Computed values

| compound | space group | system | method | remark | result | observed |
|---|---|---|---|---|---|---|
| InFeO3 | R-3c | - | LDA | - | calculated band gap 0.00 eV | - |
| In6P2As3Sb | P3m1 | (0001) in-plane biaxial strain of +2% | r2SCAN | - | lattice parameter a 4.057 Å; unit-cell parameter c 19.83 Å; density 6.445 g/cm^3; nearest-neighbor distance averaged over all atoms 2.804 Å; min. Sb–1NN distance 3.085 Å; maximum first-shell bond length around antimony 3.126 Å | - |
| InAlAsBi | R3m | in the unit cell of InAlAsSb | PBEsol | - | frequency of the lowest Γ-point optical mode (negative values denote imaginary frequencies) 31.33 cm-1 | - |
| wurtzite cadmium selenide | P63mc | - | PET-OMat-S+D3(BJ) (machine-learned potential) | - | volume per atom 28.7 Å³ per atom | volume = 28.05 Å³/atom (diffraction) |
| wurtzite cadmium sulphide | - | [0001], [1-100] shear strain component = +6.75% | PBEsol | - | orientationally averaged effective hole mass (harmonic average) 0.319 m₀; E_strain 5.269 meV/atom; shear stress 1.013 GPa | unstrained CdS (P63mc): hole mass = 0.8 m_e (300 K) |
| Ba2PbTiO6 | P4/mmm | at 8 gigapascals | PBE | - | calculated direct band gap 1.540 eV | - |
| cubic STO | Pm-3m | uniaxial strain ∥ [001]: -1.5%, transverse dimensions constant | AM05 | without LO-TO splitting | highest optical phonon frequency at Γ 564 cm-1 | unstrained SrTiO3 (cubic perovskite, Pm-3m): highest zone-centre phonon = 546.1 cm⁻¹ (single crystal, 300 K, FTIR reflectivity) |
| Cs2TaNbO6 | Pmm2 | (001) in-plane biaxial strain of -2.4% | HSE06@PBE | - | calculated direct band gap 4.124 eV | - |
| Ni3Cu5 | Cm | - | EAM (force field) | - | GH 59.95 GPa; E_VRH 158.8 GPa | - |
| Cu6GaGe | Pmm2 | on the lattice of Cu6GaSn | PBEsol+D3(BJ) | - | calculated band gap 0.00 eV | - |
| tungsten triselenide | C2/m | - | PBEsol | - | density 7.767 g/cm^3; nearest-neighbor distance averaged over all atoms 2.467 Å; lattice parameter a 9.148 Å; lattice constant b 8.713 Å; unit-cell parameter c 5.897 Å; β (conventional cell) 130.1 ° | - |
| Ag2CoSn | Pm | ferromagnetic configuration | LDA | - | calculated band gap 0.00 eV | - |
| W4S5Te3 | Pm | at 3 gigapascals | PBE+D3(BJ) | - | calculated direct band gap 0.644 eV | - |
| Hf2Ti2CN3 | R3m | - | PBE | - | average DOS within approximately ±0.2 eV of the Fermi level 0.364 states/eV per atom | - |
| sodium disulfide | P63/mmc | initially NiAs-type | PET-OMat-S (machine-learned potential) | - | volume per atom 20.5 Å³ per atom | NaS (R-3m): volume = 26.23 Å³/atom (diffraction) |
| SrTi2SnS6 | P4/mmm | at 4 gigapascals | PBEsol | - | relative volume variation -4.249 % | - |